DFT results

compound & space group & system & method & remark & result & expt. \\
\hline
Sn2SSe & - & free-standing 2D crystal, uniaxial strain of +1.2% parallel to the shortest primitive vector & SCAN & - & energy relative to the unstrained cell 0.737 meV/atom; uniaxial stress, positive in tension 0.427 N/m & - \\
beta-Ge3N4 & - & - & DFT (LDA) & doubtful: it includes the strain energy of another functional's geometry & energy relative to the Fd-3m structure -68.75 meV/atom & - \\
CdMnAsCl & R3m & ε_biax = +1% in the (10-10) plane & DFT (PBE) & not the ground state & density of states within about 0.2 eV of the Fermi level 0.400 states/eV per atom; mean Fermi velocity 2.742 10⁵ m/s; spin polarisation near the Fermi level -45.12 %; largest spin moment on one atom 4.140 μB; energy relative to the unstrained cell 0.612 meV/atom; mean in-plane stress, positive in tension 0.414 GPa & - \\
HgAsSe2 & R-3m & - & PET-OMat-S (machine-learned potential) & without LO-TO splitting & top optical phonon 180 cm-1 & - \\
Hf3TiS8 & P-3m1 & - & LDA (VWN) & - & computed smallest direct gap 0.386 eV & - \\
YTiGe & P4/nmm & - & rSCAN & - & density of states within about 0.2 eV of the Fermi level 0.931 states/eV per atom & - \\
VZn3 & Pm-3m & ε_biax = -4.5% in the (001) plane & DFT (PBEsol) & - & density of states within about 0.2 eV of the Fermi level 0.491 states/eV per atom; mean Fermi velocity 3.589 10⁵ m/s & - \\
LaOs3Si2 & P6/mmm & -1% uniaxial strain along [11-20] & DFT (PBEsol) & - & lattice constant c 3.761 Å; density 12.79 g/cm³; mean distance to the nearest neighbour 2.584 Å; shortest distance from La to its first shell of neighbours 3.177 Å; longest distance from La to its first shell of neighbours 3.761 Å; mean transverse strain 0.372 % & - \\
In3PAs2 & Pmm2 & - & DFT (r2SCAN) & - & computed smallest direct gap 0.352 eV & In3PAs2 (alloy, F-43m): band gap 0.7 eV (0 K, transmission edge and photoluminescence) \\
Ba2GaNbO6 & Pmm2 & - & DFT (PBE) & doubtful & hole mass (harmonic mean over directions) 1.488 m_e & - \\
CsInCl4 & P4_2/nmc & P = 8 GPa & SevenNet-l3i5+D3(BJ) (machine-learned potential) & - & volume 27 Å³/atom & - \\
TiSiO4 & Cmmm & +4.5% uniaxial strain along [001] & SevenNet-l3i5 (machine-learned potential) & - & volume 9 Å³/atom & - \\
Cd4ZnTe5 & R3m & - & PET-MAD-S 1.6 (machine-learned potential) & - & volume 34 Å³/atom & - \\
Ba3ZrNbSnO9 & Amm2 & - & DFT (PBE) & - & volume 15 Å³/atom & - \\
w-BN & P6_3mc & -1.5% [11-20] uniaxial strain & HSE06@PBE & - & computed band gap 6.4 eV & unstrained BN (phase not stated): band gap 6.4 eV (300 K, indirect) \\
orthorhombic NiGe & Pnma & +3.38% shear strain between [001] and [010] & DFT (PBE) & doubtful: the k-mesh, or the interpolation on it, may be too coarse & density of states within about 0.2 eV of the Fermi level 0.317 states/eV per atom & - \\
Ga2Al3Sb5 & Imm2 & - & DFT (PBEsol) & - & hole mass (harmonic mean over directions) 0.115 m_e & - \\
InAlNSb & P3m1 & - & PET-OMat-S (machine-learned potential) & - & elastic constant C44 17.25 GPa & - \\
ZrWO5 & I4mm & - & DFT (LDA) & - & volume 19 Å³/atom & - \\
In2PAs & P3m1 & - & PET-MAD-S 1.6 (machine-learned potential) & without LO-TO splitting & top optical phonon 319 cm-1 & - \\
Bi2O2Se & I4/mmm & - & DFT (LDA) & - & volume 18 Å³/atom & volume 18.49 Å³/atom (diffraction) \\
δ-NbN & - & - & optB88-vdW & doubtful & density of states within about 0.2 eV of the Fermi level 0.472 states/eV per atom & - \\
Ta2AsP & Imm2 & -1% biaxial strain in the (001) plane & DFT (r2SCAN) & - & longest distance from As to its first shell of neighbours 2.609 Å; strain normal to the (001) plane 0.965 % & - \\
NbP & I4_1md & ε_biax = -1% in the (001) plane & DFT (PBEsol) & - & strain normal to the (001) plane 1.040 % & - \\
rock-salt ScN & - & - & PET-MAD-S 1.6 (machine-learned potential) & - & bulk modulus 203 GPa & bulk modulus 221 GPa (powder, synchrotron XRD in a diamond anvil cell to 53.9 GPa) \\
VSi & Pnma & - & DFT (PBE) & - & density of states within about 0.4 eV of the Fermi level 0.907 states/eV per atom; energy relative to the Cmmm structure -85.91 meV/atom & - \\
Cu2InGaO4 & Imm2 & - & DFT (LDA) & doubtful: it includes the strain energy of another functional's geometry & energy of formation -1.5 eV/atom & - \\
half-Heusler NbFeSb & - & - & DFT (r2SCAN) & - & energy of formation -0.3 eV/atom & - \\
ZnSn5O6 & P4mm & - & DFT (LDA) & - & mean electron mass 0.39 m_e & - \\
Li4SbNbO6 & C2 & - & DFT (PBE) & doubtful & mean electron mass 3.47 m_e & - \\
Pb2ZrSnO6 & I4/m & - & DFT (r2SCAN) & doubtful: it includes the strain energy of another functional's geometry & energy of formation -2.2 eV/atom & - \\
LiAsF6 & R-3 & -2% uniaxial strain along [11-20] & DFT (r2SCAN) & - & computed band gap 5.9 eV & - \\